DFT results

crystal	space group	case	experiment	theory	remark	computed E<sub>gap</sub> [eV]
InCrO2	R-3m	+1.5% biaxial strain in the (11-20) plane	-	DFT (r2SCAN)	-	0.00
Sc<sub>2</sub>GeSe<sub>4</sub>	R-3m	-	-	r²SCAN+rVV10	-	0.00
VMoC2	R3m	on the lattice of TiMoC2	-	mBEEF	-	0.00
KN3	R-3m	-	-	GW (G0W0 from PBE)	-	6.86
ZnY<sub>2</sub>O<sub>4</sub>	Cmcm	-	-	hybrid DFT (HSE06)	-	4.41
SnSi<sub>4</sub>C	Imm2	-	-	DFT-LDA	-	0.00
Pt (platinum)	I4/mmm	-	Pt (phase not stated): band gap 0 eV (a metal, no gap)	MS-B86bl	-	0.00
BaCu3O4	Cmmm	+1.5% uniaxial strain along [001]	-	hybrid DFT (HSE06)	doubtful	2.65
MoRu<sub>3</sub>Cu<sub>2</sub>	P4/mmm	at the lattice parameters of MoPt<sub>3</sub>Cu<sub>2</sub>	-	DFT (PBEsol)	-	0.00
Pb<sub>4</sub>CdSTe<sub>4</sub>	R-3m	(0001) in-plane biaxial strain of -0.8%	-	GW (G0W0 from r²SCAN)	-	0.84
half-Heusler lithium zinc nitride	-	uniaxial [111] strain of +1%	unstrained LiZnN (F-43m): band gap 1.91 eV (at an unstated temperature)	GW (G0W0 from PBEsol)	-	1.44
Sn<sub>4</sub>Si<sub>3</sub>GeSe<sub>12</sub>	P1	-	-	evGW0@PBEsol	-	1.89
Zn3HgW2O8	P1	+1.2% uniaxial strain along [001]	-	hybrid DFT (HSE06)	-	2.02
SrGeF<sub>6</sub> (strontium hexafluorogermanate)	R-3m	-	-	DFT (r2SCAN)	-	6.84
hcp aluminium	P6<sub>3</sub>/mmc	-	Al (phase not stated): band gap 0 eV (a metal, no gap)	LDA (VWN)	-	0.00
tetragonal strontium hafnium oxide	I4/mcm	(110) in-plane biaxial strain of -0.75%	unstrained SrHfO3 (cubic perovskite, Pm-3m): band gap 6.1 eV	hybrid DFT (HSE06)	-	5.67
V<sub>6</sub>GeSn<sub>5</sub>	P3m1	-	-	hybrid DFT (HSE06)	doubtful	0.00
monoclinic diarsenic triselenide	P2<sub>1</sub>/c	-	optical gap 2.1 eV (crystalline, absorption energy)	DSH	doubtful: the k-points may have missed a band edge, or a crossing of bands	2.14
NaCdIrH<sub>6</sub>	F-43m	-	-	DFT (PBEsol)	-	3.24
RbYIn<sub>2</sub>F<sub>6</sub>	R3	at a pressure of 6 GPa	-	DFT-LDA	-	2.72
Ca<sub>4</sub>N<sub>4</sub>SeS	C2	-	-	hybrid DFT (HSE06)	doubtful	0.23
Na2LiGaI4	I4/mmm	-	-	hybrid DFT (HSE06)	-	2.59
YBi<sub>3</sub>O<sub>4</sub>Se<sub>2</sub>	Amm2	(001) in-plane biaxial strain of +0.5%	-	HSE12s	-	2.08
RbKAs<sub>2</sub>F<sub>8</sub>	C2	-	-	DD-RSH-CAM	-	9.35